Simulation summary

Crystal & Space group & Case & Theory & Remark & Result & expt. \\
\hline
TaNi4Al5 & P4/mmm & (101) surface, 11.2 Å film & PBEsol & - & work function φ 4.42 eV & - \\
Cs2WO2F4 & C2/m & (010) surface, 9.2 Å film & r2SCAN+rVV10 & - & VBM depth below vacuum 5.99 eV & - \\
tetragonal VWFe$_2$ (110) & P4/mmm, tetragonal & 5.8 Å thick layer & r2SCAN & doubtful & magnetization M 0.49 μB per atom & - \\
orthorhombic KLaTi$_2$O$_6$ & Amm2, orthorhombic & $\mathrm{S_{O}}$ (site 3 of 3), 1 in every 24 substituted & DD-PBE0 & - & calculated widest gap in the density of states around E$_F$ 3.380 eV; calculated E$_{LUMO}$ − E$_{HOMO}$ 3.380 eV & - \\
tetragonal KAuTe$_2$ (100) & P4/mbm, tetragonal & 12.1 Å thick layer & HSE06 & - & ⟨d$_{NN}$⟩ 2.913 angstrom; film thickness (nucleus to nucleus) 10.99 angstrom; minimum distance between any two atoms 2.657 angstrom & - \\
trigonal Ta$_2$Nb$_3$C$_2$N$_3$ & P3m1, trigonal & - & r2SCAN & - & lattice constant a 2.988 angstrom; cell parameter along the c axis 14.33 angstrom & - \\
tetragonal FeIn$_2$S$_4$ & I$\bar{4}$2m, tetragonal & $\mathrm{S_{i}}^{0}$, supercell of 35 atoms & HSE06 & doubtful & calculated widest gap in the density of states around E$_F$ 1.335 eV & undoped FeIn2S4 (alloy, Fd-3m): band gap 1.45 eV (80 K, optical transmission) \\
AlAsSiS & - & $\mathrm{In_{Al}}$ in a sheet, 1 in every 12 substituted & r2SCAN & doubtful & VBM depth below vacuum 6.05 eV & - \\
Ca3SiO & Imma & As substituting for O, 1 in 6 & HSE06 & - & calculated widest gap in the density of states around E$_F$ 0.770 eV; calculated E$_{LUMO}$ − E$_{HOMO}$ 0.000 eV & undoped Ca3SiO (Imma): band gap 0.87 eV (powder, diffuse reflectance) \\
tetragonal Sr$_2$Au$_4$AgSn$_3$ & P$\bar{4}$m2, tetragonal & $\mathrm{Vac_{Au}}^{0}$ (site 2 of 3), 30-site supercell, all Δμ = 0 relative to the elemental phases & HSE06 & doubtful: it includes the strain energy of another functional's geometry & ΔE$_f$ 0.84 eV & - \\
hexagonal Sc$_4$InN$_3$ & P6$_3$/mmc, hexagonal & $\mathrm{Ta_{Sc}}$ (3-fold site), 1 in every 24 substituted & r2SCAN+rVV10 & doubtful & energy of substitution 1.47 eV & - \\
Sc4FeGa & C2/c & (010) surface, 11.5 Å film & HSE06 & - & DOS within ~0.2 eV of E$_F$ 0.563 states/eV per atom & - \\